First-principles data

* InAl2GaO6 (space group Cm): PBE average volume per atom 11.3 A^3/atom
* wurtzite InP: PET-OMat-S (machine-learned potential) average volume per atom 26.4 A^3/atom [measured: InP (F-43m): volume 25.41 Å³/atom (diffraction)]
* Mg2CdS3 (space group Cmc21): PET-OMat-S (machine-learned potential) average volume per atom 24.1 A^3/atom
* ZrTi2SnS8 (space group P2): rev-vdW-DF2 average volume per atom 20.9 A^3/atom
* ScV2N2Br (space group P-6m2): PBE average volume per atom 13.1 A^3/atom
* YCd4SbSO3 (space group P4mm): MACE-MPA-0 (machine-learned potential) average volume per atom 20.0 A^3/atom
* MgZnO2 (space group P3m1): PET-MAD-S 1.6+D3(BJ) (machine-learned potential) average volume per atom 11.7 A^3/atom
* WMoSSe3 (space group Cm): PBE+D3(BJ) average volume per atom 19.2 A^3/atom
* TaVTe8 (space group P422): PET-OMat-S (machine-learned potential) average volume per atom 29.4 A^3/atom
* Sr2Pb2BiAs2Cl3 (space group Cm): PBE average volume per atom 31.0 A^3/atom
* Ga4TeSeS2 (space group P3m1): r2SCAN+D4 average volume per atom 24.5 A^3/atom
* CrTiHfN3 (space group Imm2): PBE average volume per atom 10.2 A^3/atom
* BaSeS (space group Cc): PBE+D3 average volume per atom 31.3 A^3/atom
* Sb2Se3 (space group Pnma): PET-OMat-S+D3(BJ) (machine-learned potential) average volume per atom 26.4 A^3/atom [measured: volume 27.09 Å³/atom (diffraction)]
* K4Sn5Si7P12 (space group Pm): PET-OMAD-S (machine-learned potential) average volume per atom 23.7 A^3/atom
* hexagonal close-packed Ni: PET-OMat-S (machine-learned potential) average volume per atom 10.8 A^3/atom [measured: Ni (Fm-3m): volume 10.94 Å³/atom (293 K, diffraction)]